formula  symmetry  system  experiment  method  remark  result
Al3P2Sb  I-4m2  +1% uniaxial strain along [001]  -  TASK  -  calculated smallest direct gap 2.079 eV
InTe  Fm-3m  +1.2% biaxial strain in the (111) plane  unstrained InTe (Fm-3m): volume = 29.22 Å³/atom (diffraction)  HSE06 hybrid DFT  doubtful: the k-mesh, or the interpolation on it, may be too coarse  V/N 30 Å³/atom
TiSi3C4  Amm2  -  -  r2SCAN meta-GGA  -  longest center-to-vertex distance in the Si coordination polyhedron 1.937 angstrom
Mg₆La₄CdAg  Fmm2, No. 42  -  -  SevenNet-l3i5 (machine-learned potential)  -  formation energy -0.2 eV per atom
Hf₂RhCu₃  P4mm, No. 99  -  -  vdW-DF3-opt1  -  V/N 15 Å³/atom
Ag₃BiSe₄  C2/m, No. 12  -  -  GAM  -  V/N 27 Å³/atom
YScO₂S  P4mm, No. 99  -  -  DFT (PBEsol)  -  static dielectric constant ε0 14
KRbGeAs2  Ima2  -  -  r2SCAN meta-GGA  -  V/N 32 Å³/atom
MgInAlO4  R3m  -  -  r2SCAN+rVV10  -  directionally averaged hole effective mass (harmonic mean) 2.541 mₑ
ordered Sn₀.₁₂₅Ge₀.₇₅Si₀.₁₂₅  P3m1, No. 156  under an applied pressure of 1.5 GPa  -  DFT (PBEsol)  without LO-TO splitting  top zone-centre optical mode 369 1/cm
Rb2Ag2HfS4  C222  -  -  PET-OMat-S (machine-learned potential)  -  frequency of the lowest Γ-point optical mode (negative values denote imaginary frequencies) 20.95 1/cm
HgTe  F-43m, No. 216  +2.4% equibiaxial strain in (001)  unstrained HgTe (F-43m): volume = 34.01 Å³/atom (diffraction)  CAM-B3LYP  doubtful: the run may have ended in a false, metastable or unconverged electronic or spin state  V/N 36 Å³/atom